Computed values

Formula, Symmetry, lab value, Functional, max. atomic moment [μ_B], Magnetisation μ_0M [T], Energy by which FM order is favored over the best competing order [meV per magnetic atom]
orthorhombic SrFe₂OS₂, Pmmn, "ordered moment 3.31 μB (for Fe, 10 K, neutron powder diffraction)", r2SCAN meta-GGA, 2.93, 0.00, -75